DFT results

linear response in PBEsol gives CN<sub>2</sub>NbZr<sub>2</sub> (space group I4/mmm, no. 139) an electron-phonon coupling λ of 0.62.
r2SCAN gives Ba<sub>3</sub>GeTe (space group Pnma, no. 62) a formation energy of -1.15 eV per atom.
r²SCAN+rVV10, with polar phonons by Feynman's polaron predicts that vacancy-ordered double perovskite Br<sub>6</sub>Rb<sub>2</sub>Sn (space group Fm-3m, no. 225) has a mass of the electrons' large polaron of 0.581 mₑ.
r2SCAN predicts that AsB<sub>2</sub>NaO<sub>6</sub> (space group R-3, no. 148) has a formation energy of -2.08 eV per atom.
an optimally tuned hybrid with spin-orbit coupling predicts that HfZrO4 (space group Pc) has a calculated band gap of 6.17 eV.
r²SCAN+D4 predicts that BiCl<sub>3</sub> (space group R32, no. 155) has a density-of-states mass of the electrons of 1.38 mₑ, an electrons' least distance to the next band, among the states near their edge of 0.00 eV, an electron mass in the lightest direction of 0.50 mₑ, an electron mass in the heaviest direction of 0.80 mₑ, an electrons' distance to the next band at their edge of 0.00 eV and a density-of-states mass of the holes of 0.70 mₑ.
r²SCAN+rVV10 predicts that Cu<sub>2</sub>Ga<sub>2</sub>SSe<sub>3</sub> (space group C2, no. 5) has a formation energy of -0.59 eV per atom.
r2SCAN gives C<sub>2</sub>HfN<sub>8</sub>Th<sub>3</sub> (space group C2, no. 5) a calculated least direct gap of 2.87 eV.
HSE06 gives zinc-blende GaAs (space group F-43m) a calculated least direct gap of 1.29 eV, a density of 5.24 g/cm³ and an energy above competing phases of -451 meV/atom. As measured, it has a band gap of 1.43 eV (zincblende) and a density of 5.32 g/cm³ (cubic, 298 K).
HSE06 gives BaCd<sub>2</sub>Li<sub>3</sub>P<sub>3</sub> (space group R3m, no. 160) a calculated band gap of 1.45 eV.
r2SCAN gives fluorite-type Cl<sub>2</sub>Sr a volume of 28.5 Å³ per atom. Experimentally, it has a volume of 28.30 Å³/atom (diffraction).
r2SCAN gives Li<sub>2</sub>MgSi (space group Fm-3m, no. 225) a phonon-limited resistivity at 300 K along the best direction in r2SCAN of 23.86 μΩ cm, a ratio of the highest to the lowest resistivity by direction in r2SCAN of 1, a phonon-limited resistivity at 77 K by Ziman's formula in r2SCAN of 3.40 μΩ cm, a rise of the phonon-limited resistivity with temperature at 300 K of 0.38 % per K, a Drude lifetime of the electrons at 300 K in r2SCAN of 13.0 fs and a plasma energy in r2SCAN of 3.98 eV.
PET-OMAD, anharmonic (SCPH) (on a structure that the potential relaxed and DFT didn't) predicts that F<sub>6</sub>LiNiRb (space group F-43m, no. 216) (temperature: 300) has a lowest static frequency in the superlattice at 300 K by SCPH in a learned potential of -37 cm⁻¹, a static frequency of the softest mode that doubles the cell at 300 K by SCPH in a learned potential of -23 cm⁻¹ and an anharmonicity σ at 300 K by SCPH in a learned potential of 0.34.
r²SCAN with independent particles and HSE06's gap gives O<sub>6</sub>Sb<sub>2</sub>W (space group Pc, no. 7) (gap: HSE06, wavelength: 1310, thickness: 500) an electronic permittivity by independent particles of 5.29.
r2SCAN gives TiO (space group P-62m) a formation energy of -2.80 eV per atom. When TiO (cubic, Fm-3m) is measured, the formation enthalpy is -519.7 kJ/mol (298 K).
r2SCAN gives thortveitite-type As<sub>2</sub>Cd<sub>2</sub>O<sub>7</sub> a density of 5.34 g/cm³, an energy above competing phases of 7 meV/atom and a cohesive energy of 3.94 eV/atom.
r²SCAN+D4 predicts that LiSbSe<sub>2</sub> (space group P-3m1, no. 164) has a formation energy of -0.70 eV per atom.
r2SCAN predicts that AgSe<sub>2</sub>Y (space group P2<sub>1</sub>2<sub>1</sub>2<sub>1</sub>, no. 19) has a volume of 24.9 Å³ per atom.
r2SCAN predicts that BaGeIn<sub>3</sub> (space group I4mm, no. 107) has a density of 6.41 g/cm³, an energy above competing phases of 47 meV/atom, a cohesive energy of 3.06 eV/atom and a states at Fermi level of 0.23 per eV per atom.
r2SCAN gives AuBaPb<sub>3</sub> (space group I4mm, no. 107) a density of 9.97 g/cm³, an energy above competing phases of -2 meV/atom, a cohesive energy of 3.26 eV/atom and a states at Fermi level of 0.31 per eV per atom.
r2SCAN predicts that tetragonal Ba2IrNbO6 (space group No. 123) has a density of 8.11 g/cm³, an energy above competing phases of 57 meV/atom and a cohesive energy of 6.04 eV/atom.
r²SCAN+U predicts that Li<sub>4</sub>O<sub>5</sub>W (space group P-1, no. 2) has a calculated band gap of 4.11 eV. As measured, it has a band gap of 4.12 eV (powder, UV-Vis diffuse reflectance).
PBEsol, fully quasi-harmonic gives B<sub>2</sub>C<sub>4</sub>La (space group Cmmm, no. 65) a mean linear thermal expansion at 300 K in the full quasi-harmonic approximation by PBEsol of 4.1 10⁻⁶/K.
r²SCAN with independent particles and HSE06's gap, at 589 nm gives alpha-Ge<sub>3</sub>N<sub>4</sub> a birefringence at 589 nm, if that lies below the direct gap of 0.008 and a refractive index at 589 nm, if that lies below the direct gap of 2.14.
time-dependent LDA predicts that Li2AlBS4 (space group I-4) has a main peak of electron energy loss by TDDFT of 19.1 eV.
r2SCAN gives chalcopyrite AgAlS<sub>2</sub> an electronic permittivity by r2SCAN of 5.26.
HSE06 gives LiBa2AlS4 (space group P21/m) a calculated band gap of 3.18 eV.
PBEsol gives LuAgCdSe3 (space group Imm2) a density of 7.82 g/cm³.
r2SCAN predicts that orthorhombic O<sub>2</sub>Re has a calculated least direct gap of 0.61 eV.
HSE06 gives Rb2CuRhCl6 (space group P-3m1) a calculated band gap of 1.81 eV.
r2SCAN predicts that AsSbTa (space group C2/m, no. 12) has a volume of 20.3 Å³ per atom.
HSE06 predicts that alpha-F<sub>3</sub>Ga has a calculated band gap of 7.75 eV. Experiment gives it a band gap of 9.6 eV (rhombohedral).